MACE-MPA-0 (machine-learned potential) predicts that Cu2ZnSiS4 (Pmn21) (+0.75% uniaxial strain along [001]) has a V/N of 18.6 Å^3/atom. As measured, unstrained Cu2ZnSiS4 (Pmn21) has a volume of 18.26 Å³/atom (296 K, diffraction).